Calculated properties

a (111)-oriented VY3O6 surface (space group Ibca) was studied in r²SCAN, where its ionization potential equals 3.3 eV. CuRb3Se2 (space group R-3c) was studied in r2SCAN+rVV10, where its magnetic moment equals 0.0 μB/atom. Within r²SCAN, BaO3 (space group Aea2) is found to have a magnetic moment of 0.0 μB/atom. Within r²SCAN, Co5Ru (space group Amm2) is found to have a magnetic moment of 1.6 μB/atom. Within r2SCAN+rVV10, Mg3Te2S (space group Cc) is found to have a lattice thermal conductivity in its best direction at 300 K by the Boltzmann equation in r2SCAN of 7.68 W/(m K). Ga8GeO14 (space group Pmc21) was studied in r²SCAN, where its bulk modulus equals 114 GPa. Within r²SCAN, LaInO (space group P4/nmm) is found to have a volume of 25 Å³/atom. CuNd3GeS7 (space group P63) was studied in at 0 K, r2SCAN, where its largest clamped Pockels coefficient r equals 0.96 pm/V, its clamped n³r over the permittivity along the field in the best direction equals 1.02 pm/V and its largest clamped n³r equals 17.0 pm/V. Ca2ScTaO6 (space group P21/c) was studied in HSE06, where its computed band gap equals 5.5 eV. SrLa3MgAlO8 (space group Amm2) was studied in HSE06, where its magnetic moment equals 0.0 μB/atom. Within r²SCAN, MnVS3 (space group P21/m) is found to have a density of 3.82 g/cm³, an energy above competing phases of 40 meV/atom, a cohesive energy of 4.39 eV/atom and a states at Fermi level of 0.34 per eV per atom. Within r2SCAN+rVV10, PbBi2Se4 (space group R-3m) is found to have an electron mass in the lightest direction of 0.14 mₑ, an electron mass in the heaviest direction of 0.94 mₑ, an electrons' distance to the next band at their edge of 1.03 eV, an electrons' least distance to the next band, among the states near their edge of 0.79 eV, a distance from the electrons' edge to the other spin's of 0.00 eV and a hole mass in the lightest direction of 0.30 mₑ. Within r2SCAN+rVV10, MoTa2Ti (space group Immm) is found to have a shear modulus of 75 GPa and a Young's modulus of 199 GPa. Within r2SCAN's bands fitted to HSE06's (with spin-orbit coupling), ordered ZnSe0.75S0.25 (space group I-42m) (temperature: 600, bands: hse06, doping: 19) is found to have a band gap of the bands used, in HSE06 with spin-orbit coupling, negative for an overlap of 2.56 eV. CrB-type zirconium monosilicide was studied in r2SCAN, harmonic, where its lowest optical phonon at Γ (negative if imaginary) by r2SCAN equals 162 cm⁻¹, its highest phonon at Γ without the LO shift by r2SCAN equals 401 cm⁻¹, its lowest phonon among the waves that double the cell (negative if imaginary) by r2SCAN equals 104 cm⁻¹, its most imaginary phonon (negative, or 0 if there is none) by r2SCAN equals 0 cm⁻¹, its top of the phonon spectrum by r2SCAN equals 420 cm⁻¹ and its mean phonon frequency by r2SCAN equals 253 cm⁻¹. a (111)-oriented W3B2 surface (space group P4/mbm) was studied in r²SCAN, where its surface energy equals 3.0 J/m2. PdNa2C2 (space group P-3m1) was studied in r2SCAN+rVV10, where its computed band gap equals 1.0 eV. In the lab, it shows a smallest direct gap of 2.09 eV (powder, diffuse reflectance). Within r2SCAN+rVV10, a (102)-oriented CdAg2SiTe4 surface (space group I-4) is found to have a surface energy of 0.4 J/m2. Within r²SCAN, BaSr2Ag4 (space group Immm) is found to have a formation energy of -0.3 eV/atom. Within r2SCAN+rVV10, a (0001)-oriented MgB surface (space group R-3m) is found to have a work function of 4.3 eV. V2FeO6 (space group C2/m) was studied in HSE06, where its formation energy equals -2.3 eV/atom. In experiments on V2FeO6 (phase not stated), the formation enthalpy is -1899 kJ/mol (298 K). Co4VTi5 (space group P4/mmm) was studied in r²SCAN, where its largest atomic moment equals 1.42 μB, its magnetisation equals 0.11 T and its size of the spin polarisation at Fermi level equals 48 %. Within r2SCAN+D4, AlGeTe3 (space group R-3) is found to have a lowest optical vibration at Γ of 67 cm⁻¹, a highest vibration at Γ, with the longitudinal shift of 303 cm⁻¹ and a static permittivity across the layers of 6.78. Within r2SCAN+rVV10, a (10-12)-oriented Mg2BaP2 surface (space group P-3m1) is found to have a surface energy of 0.8 J/m2. Within r²SCAN, GaSc3O6 (space group Ia-3) is found to have a bulk modulus of 186 GPa. AgVOF4 (space group P21/c) was studied in optB88-vdW, where its magnetic moment equals 0.0 μB/atom. Pd5Ca (space group P6/mmm) was studied in isotropic Eliashberg theory in r2SCAN, where its superconducting temperature by isotropic Eliashberg theory in r2SCAN, with any correction for spin-orbit coupling equals 0.3 K. Within r²SCAN, Ti2Be2Ga (space group P4/mbm) is found to have a highest vibration at Γ, without the longitudinal shift of 640 cm⁻¹, a lowest optical vibration of 138 cm⁻¹ and a root-mean-square frequency of the vibrations of 370 cm⁻¹. Gd3AlO (space group Pm-3m) was studied in r²SCAN, where its density equals 7.82 g/cm³, its energy above competing phases equals 20 meV/atom, its cohesive energy equals 5.13 eV/atom and its states at Fermi level equals 0.36 per eV per atom. GaScZnO4 (space group R3m) was studied in HSE06, where its computed least direct gap equals 4.25 eV. B4 magnesium selenide was studied in QSGW with the vertex, where its band gap by QSGW with the vertex equals 4.64 eV and its least direct gap by QSGW with the vertex equals 4.64 eV. Experiment gives MgSe (zinc blende, F-43m) a band gap of 4.05 eV (300 K). ordered Zr0.75Ti0.25N (space group R-3m) was studied in r²SCAN, where its contrast of the reflectance between polarisations at 633 nm equals 1 points, its mean ε2 of the transitions between bands from 800 to 2500 nm equals 11.2, its mean absorption of a small sphere in water from 700 to 1350 nm equals 0.93 μm² per μm³ and its mean absorption of a small sphere in water from 400 to 700 nm equals 60.9 μm² per μm³.